- BaSrAgBi [F-43m], (110) surface, 5.7 Å film: HSE06 (remark: doubtful) calculated smallest direct gap 0.791 eV
- diamond (carbon): PBEsol+D3(BJ) calculated smallest direct gap 5.590 eV; vs experiment: smallest direct gap = 7.3 eV (ultraviolet reflectance with Kramers-Kronig analysis)
- CsBaIrH₆(110) slab [No. 216], 11.7 Å thin film: HSE06 calculated smallest direct gap 3.820 eV
- Al₅P₂Sb₃(112̄0) slab [No. 160], 4.2 Å thin film: HSE06 calculated smallest direct gap 2.476 eV
- Mg₂ZnO₃(010) slab [No. 40], 4.0 Å thin film: LDA calculated smallest direct gap 2.217 eV
- gallium oxide(100) slab [No. 60], 14.7 Å thin film: HISS calculated smallest direct gap 5.140 eV; vs experiment: bulk Ga2O3 (β, C2/m): smallest direct gap = 4.9 eV (ARPES)
- ZnS₂C₂O₆F₆ [No. 148], 2D sheet, 2L: HSEsol calculated smallest direct gap 8.215 eV
- In₂Al₃PAs₄ [No. 8]: HSE12 calculated smallest direct gap 2.117 eV
- magnesium germanium nitride(110) slab [No. 122], 8.3 Å thin film: rMS-RPBEl calculated smallest direct gap 2.143 eV; vs experiment: MgGeN2 (Pna21): band gap = 4.28 eV (film, optical transmittance)
- BaCuAs(110) slab [No. 109], 4.7 Å thin film: rev-vdW-DF2 (remark: doubtful: the gap is so narrow that the bands may be crossed or inverted) calculated smallest direct gap 0.246 eV
- strontium hexafluorotitanate [No. 225]: HISS calculated smallest direct gap 8.266 eV
- CdHgAsBr [No. 51], 2D sheet, 1 layer thick: SG4 calculated smallest direct gap 1.511 eV
- YIrO₄(001) slab [No. 14], 3.6 Å thin film: PBEsol calculated smallest direct gap 0.591 eV
- Hf2S3Te [Pm], sheet, 1 layer: r2SCAN+D3(BJ) calculated smallest direct gap 0.423 eV
- Mg₂CdN₂(110) slab [No. 139], 6.6 Å thin film: LDA calculated smallest direct gap 0.580 eV
- Al2GaB3N6 [P31m], (10-10) surface, 4.3 Å film: PBEsol calculated smallest direct gap 1.934 eV
- Zn₂Sn₂GeO₈(100) slab [No. 12], 15.6 Å thin film: HSE06@PBE calculated smallest direct gap 3.624 eV
- RbSr₂TaO₅(100) slab [No. 71], 8.0 Å thin film: HSE06 calculated smallest direct gap 3.548 eV
- orthorhombic KCNS: HSE06@PBE calculated smallest direct gap 5.336 eV
- ZrSHCl [No. 160]: HSE06+D3 calculated smallest direct gap 3.144 eV, hole mass (harmonic mean over directions) 0.821 m_e
- 2H-CuAlO2 [P63/mmc], (10-10) surface, 9.9 Å film: r2SCAN+D3(BJ) calculated smallest direct gap 2.409 eV
- Ga₆Se₅S [No. 8]: HISS calculated smallest direct gap 2.352 eV, hole mass (harmonic mean over directions) 0.361 m_e
- Ca₂AlGeAs(010) slab [No. 11], 4.2 Å thin film: HSEsol calculated smallest direct gap 0.900 eV
- CdZn₂Te₃(100) slab [No. 36], 19.7 Å thin film: HSE06 calculated smallest direct gap 2.282 eV